Within GGA-PBE, PtAuSn8 (C222) ((010) in-plane biaxial strain of +2.4%, no out-of-plane cell relaxation) is found to have a mean distance to the nearest neighbour of 2.871 Å, a shortest distance from Au to its first shell of neighbours of 2.966 Å and a longest distance from Au to its first shell of neighbours of 2.970 Å.
Within BLYP, Sr2ZrSnO6 (I4/m) (remark: doubtful) is found to have a hole mass (harmonic mean over directions) of 2.529 m_e and an energy relative to the Amm2 structure of -47.69 meV/atom.
Measurements on unstrained YIr2 (Fd-3m) find a band gap of 0 eV (a metal, no gap). cubic Laves phase YIr2 (-1% (001) biaxial strain) was studied in GGA-PBEsol, where its theoretical band gap equals 0.00 eV.
Within GGA-PBEsol, Cd3Zn3S5Se (P3m1) (+2% uniaxial strain parallel to [11-20]) is found to have a theoretical smallest direct gap of 1.076 eV.
Within GGA-PBE, LaNi3Pb2 (P6/mmm) (in the LaRu3Pb2 lattice) is found to have a density of states within about 0.2 eV of the Fermi level of 1.167 states/eV per atom and a largest spin moment on one atom of 0.000 μB.
Within LDA, CdZnF4 (Cmmm) is found to have a formation energy of -2.39 eV per atom.
Within r²SCAN, TiRuIrAl (P4mm) (+2.4% (110) biaxial strain) is found to have a volume of 14.5 Å³ per atom.
Within r²SCAN, Y3Sc4N7 (Cm) is found to have a theoretical smallest direct gap of 1.087 eV.
ordered Hf0.25Zr0.75O2 (P-42m) (-1% (001) biaxial strain) was studied in PET-OMat-S (machine-learned potential), where its energy relative to the unstrained cell equals 3.943 meV/atom and its mean in-plane stress, positive in tension equals -5.571 GPa.
PbCdSnTe4 (R3m) (-3% uniaxial strain parallel to [0001]) was studied in rev-vdW-DF2, where its density of states within about 0.2 eV of the Fermi level equals 0.572 states/eV per atom.
Experimentally, unstrained HGaO2 (orthorhombic, Pnma) has a refractive index of 1.84 (single value). Within GGA-PBEsol, HGaO2 (Pmn21) (in the HInO2 lattice) is found to have a lowest optical phonon at the zone centre (negative if imaginary) of 104.9 cm⁻¹, a mean electronic relative permittivity of 4.549 and a long-wavelength refractive index (mean over directions) of 2.133.
InBNAs (P3m1) (in the InBNP lattice) was studied in rev-vdW-DF2, where its mean distance to the nearest neighbour equals 2.096 Å and its mean distance from the As site to its 3 nearest neighbours equals 2.020 Å.
Co3PdCu2 (P3m1) was studied in GGA-PBEsol, where its volume equals 11.6 Å³ per atom.
A 2D slab of ordered GeS0.5Se0.5 (under an in-plane biaxial strain of +1.2%) was studied in GGA-PBE, where its theoretical smallest direct gap equals 1.458 eV.
PbCdTe2 (P3m1) was studied in PET-OMAD-S (machine-learned potential), where its volume equals 39.7 Å³ per atom.
LaYS3 (P3m1) was studied in PET-OMAD-S (machine-learned potential) (remark: without LO-TO splitting), where its highest zone-center phonon frequency equals 276 cm⁻¹.
Fe2Co2Pd3Ni (P2/m) (+0.8% (001) biaxial strain) was studied in GGA-PBE, where its density of states within about 0.2 eV of the Fermi level equals 0.930 states/eV per atom, its spin polarisation near the Fermi level equals -69.81 %, its largest spin moment on one atom equals 2.968 μB, its energy relative to the unstrained cell equals 1.804 meV/atom and its mean in-plane stress, positive in tension equals 2.785 GPa.
Within r²SCAN, Sr2PbTi3O9 (P4/mmm) (at 16 GPa) is found to have a hole mass (harmonic mean over directions) of 0.972 m_e.
Measurements on ZrO2 (monoclinic, P21/c) find a smallest direct gap of 5.3 eV (electron energy loss spectroscopy). fluorite ZrO2 was studied in GW (G₀W₀@PBE), where its theoretical smallest direct gap equals 5.202 eV.
SrPbHf2O6 (Fm-3m) was studied in SevenNet-l3i5 (machine-learned potential), where its volume equals 14.3 Å³ per atom.
When BaZrO3 (Pm-3m) is measured, the volume is 14.73 Å³/atom (diffraction). Within MACE-MPA-0 (machine-learned potential), cubic BaZrO3 (Pm-3m) is found to have a volume of 15.4 Å³ per atom.
ScSbSTe2 (R3m) (in the InSbSTe2 lattice) was studied in PET-OMat-S+D3(BJ) (machine-learned potential), where its bulk modulus equals 32 GPa.
Within CHGNet 0.3.0 (machine-learned potential), half-Heusler NiMnSb (F-43m) (+2.4% uniaxial strain along [001]) is found to have an energy relative to the unstrained cell of 2.085 meV/atom and a uniaxial stress, positive in tension of 1.435 GPa.
HfNF (F-43m) was studied in HSE06, where its theoretical band gap equals 5.40 eV.
Within GGA-PBEsol, Nb2TiVO8 (Cm) (-1.6% (001) biaxial strain) is found to have a net magnetic moment of 0.17 μB per atom.
Within GGA-PBE, Ge2SiC (P-4m2) (+2% biaxial strain in the (001) plane) is found to have a volume of 17.5 Å³ per atom.
InAlSe3 (R-3c) (under 6 GPa) was studied in PET-OMat-S+D3(BJ) (machine-learned potential), where its volume equals 20.8 Å³ per atom.
Within MEAM (force field), MnFe3 (P4/mmm) (+2% (110) biaxial strain) is found to have a volume of 12.1 Å³ per atom.
InGaSeTe (R3m) (+1.5% (0001) biaxial strain) was studied in PET-OMAD-S+D3(BJ) (machine-learned potential), where its lowest optical phonon at the zone centre (negative if imaginary) equals 38.09 cm⁻¹.
ordered AlP0.25As0.75 (Amm2) was studied in GGA-PBE, where its volume equals 23.1 Å³ per atom.
Within rev-vdW-DF2, Sn3Si2C3 (P3m1) is found to have a formation energy of 0.35 eV per atom.
Within GGA-PBE, BaCaYPO6 (F-43m) is found to have a density of 5.198 g/cm³, a mean distance to the nearest neighbour of 2.011 Å, a lattice constant a of 7.950 Å and a mean distance from the P site to its 6 nearest neighbours of 1.749 Å.